crystal & symmetry & system & measured & functional & remark & result \\
\hline
CsCuPd3Se4 & No. 156 & - & - & r2SCAN+rVV10 & - & volume 30.5 Å³ per atom \\
Li4CdGe2TeS6 & No. 9 & - & - & r2SCAN+rVV10 & - & volume 21.9 Å³ per atom \\
Hf3TiB8O20 & No. 1 & - & - & DFT (r2SCAN) & - & formation energy -2.96 eV per atom \\
As2SeS2 & C2/m & - & - & r2SCAN+rVV10 & - & density 4.26 g/cm³; energy above competing phases 47 meV/atom; cohesive energy 3.12 eV/atom \\
NaLiCdSiSe4 & Pc & - & - & r2SCAN+rVV10 & - & theoretical band gap 2.08 eV \\
Ti16Ge8O47Te & P1 & - & - & hybrid DFT (HSE06) & - & theoretical band gap 3.27 eV \\
YThCu6Be4 & No. 191 & (11-20)-oriented surface & - & DFT (r2SCAN) & - & work function 3.94 eV \\
Cu2NiTiO4 & P2/c & - & - & r2SCAN+U & - & shear modulus 50 GPa; Young's modulus 135 GPa \\
lutetium monosilicide & No. 62 & - & LuSi (Cmcm): density = 8.461 g/cm³ (X-ray) & DFT (r2SCAN) & - & density 8.51 g/cm³; energy above competing phases -80 meV/atom; cohesive energy 5.35 eV/atom; states at Fermi level 0.39 per eV per atom \\
Ti2Pt2AlSb & P-4m2 & (101) surface & - & DFT (r2SCAN) & may be polar & surface energy 1.59 J/m² \\
TiPd4Zn3 & No. 11 & (001)-oriented surface & - & DFT (r2SCAN) & - & surface energy 1.27 J/m² \\
Ba4Sb2Te & No. 62 & neutral Te vacancy & - & r2SCAN+rVV10 & - & change of the net moment by a vacancy 0.00 μB \\
Ir8Si & No. 65 & - & - & DFT (r2SCAN) & - & density 20.06 g/cm³; energy above competing phases 102 meV/atom; cohesive energy 6.94 eV/atom; states at Fermi level 0.77 per eV per atom \\
Mg2CdN2 & No. 164 & - & - & r2SCAN+rVV10 & - & volume 12.5 Å³ per atom \\
hexagonal YGaO3 & No. 185 & - & - & r2SCAN+rVV10 & - & density 5.63 g/cm³; energy above competing phases 39 meV/atom; cohesive energy 6.24 eV/atom \\
K2SeCl4 & No. 139 & - & - & r2SCAN+rVV10 & - & volume 28.7 Å³ per atom \\
manganese(II) metasilicate & No. 14 & (120)-oriented surface & - & r2SCAN+U & - & surface energy 1.02 J/m² \\
zirconium & No. 63 & - & Zr (P63/mmc): Young's modulus = 90 GPa; Zr (hexagonal, P63/mmc): shear modulus = 33 GPa & DFT (r2SCAN) & - & shear modulus 39 GPa; Young's modulus 104 GPa \\
Zn3In6P8 & No. 119 & (101)-oriented surface & - & r2SCAN+rVV10 & - & surface energy 0.64 J/m² \\
Sr3NiCu2 & Cmcm & - & - & DFT-PBEsol & - & volume 26.1 Å³ per atom \\
NbMoC & No. 129 & - & - & DFT (r2SCAN) & - & volume 13.0 Å³ per atom \\
silicon(II) sulfide & No. 63 & - & - & vdW-DF-cx & - & volume 22.1 Å³ per atom \\
YZrN2 & No. 129 & - & - & DFT (r2SCAN) & - & density 6.53 g/cm³; cohesive energy 6.78 eV/atom; states at Fermi level 0.225 per eV per atom \\
NaGaGeO4 & No. 146 & - & - & DFT (r2SCAN) & - & density 3.85 g/cm³; energy above competing phases 14 meV/atom; cohesive energy 4.71 eV/atom \\
Hg3Ti5Br10 & No. 11 & - & - & rev-vdW-DF2 & - & net magnetic moment 0.00 μB per atom \\
Ta4CdC2 & P63/mmc & - & - & DFT (r2SCAN) & - & density 13.81 g/cm³; cohesive energy 7.38 eV/atom; states at Fermi level 0.294 per eV per atom \\
barium thorium oxide & No. 62 & - & BaThO3 (Pm-3m): volume = 17.98 Å³/atom (diffraction) & r2SCAN+U & - & volume 18.3 Å³ per atom \\
Fe9O10 & No. 2 & - & - & r2SCAN+U+rVV10 & - & bulk modulus 142 GPa \\
TcTe7S4O27F & No. 1 & compare: mixture & - & RPBE & - & volume in RPBE 17.56 Å³ per atom; formation energy in RPBE -0.981 eV per atom; largest moment on an atom in RPBE 2.15 μB \\
AuScO2 & No. 166 & - & - & hybrid DFT (HSE06) & - & theoretical least direct gap 2.95 eV; theoretical band gap with spin-orbit coupling 2.70 eV \\
NiMo3F20 & P-1 & - & - & r2SCAN+U+rVV10 & - & theoretical least direct gap 1.91 eV; theoretical band gap with spin-orbit coupling 1.88 eV \\
monoclinic yttrium(III) oxide & - & (401)-oriented surface & Y2O3 (monoclinic, C2/m): mean surface energy = 2.78 J/m² (surface enthalpy) & DFT (r2SCAN) & - & surface energy 1.07 J/m² \\